Calculated properties

monoclinic As2Se3 in C2/m, monoclinic, B substituting for As (BAs) (6-fold site), site fraction 1/12; r2SCAN+rVV10; lattice constant a 13.63 Å; lattice constant b 3.717 Å; lattice constant c 9.571 Å; mean distance from the doped site to its 6 nearest neighbours 2.523 Å; change in volume per atom 0.115 %
orthorhombic MnSn2SbO8 in Cmmm, orthorhombic, Bi substituting for Sn (BiSn), site fraction 1/4; DFT (r2SCAN); lattice constant a 6.612 Å; lattice constant b 6.770 Å; lattice constant c 6.393 Å; mean distance from the doped site to its 6 nearest neighbours 2.245 Å; change in volume per atom 3.900 %
orthorhombic ordered Ga0.875Al0.125Sb in Amm2, orthorhombic, Ge substituting for Ga (GeGa) (site 3 of 4), site fraction 1/14; DFT (r2SCAN); lattice constant a 8.745 Å; lattice constant b 8.818 Å; lattice constant c 12.16 Å; mean distance from the doped site to its 4 nearest neighbours 2.703 Å; change in volume per atom 1.300 %
tetragonal Li2BaSiTe4 in I-42m, tetragonal, Se substituting for Te (SeTe), site fraction 1/16; DFT (r2SCAN); lattice constant a 7.526 Å; lattice constant c 8.893 Å; mean distance from the doped site to its 3 nearest neighbours 2.558 Å; change in volume per atom -1.302 %
KAu2PSe4 in I222; DFT (r2SCAN); lattice constant a 6.442 Å; lattice constant b 8.277 Å; lattice constant c 8.548 Å; density 5.683 g/cm³; mean distance to the nearest neighbour 2.447 Å; mean distance from P to its 4 nearest neighbours 2.242 Å
tetragonal BaZrO3 in I4/mcm, tetragonal, H substituting for O (HO) (6-fold site), site fraction 1/24; DFT (r2SCAN); lattice constant a 5.947 Å; lattice constant c 8.427 Å; mean distance from the doped site to its 2 nearest neighbours 2.193 Å; change in volume per atom 0.238 %
orthorhombic TaRhSi in Pnma, orthorhombic; DFT (r2SCAN); lattice constant a 6.377 Å; lattice constant b 3.738 Å; lattice constant c 7.292 Å; density 11.92 g/cm³; mean distance to the nearest neighbour 2.479 Å; shortest distance between two atoms 2.387 Å [experiment: a = 6.366, b = 3.747, c = 7.298 Å (diffraction, on the paper's own axes)]
VIrGa, (10-10)-oriented film, ca. 12 Å thick, in the ordered crystal's own setting; DFT-PBEsol; lattice constant a 2.781 Å; lattice constant b 7.175 Å; mean distance to the nearest neighbour 2.508 Å; height between the outermost atoms 10.62 Å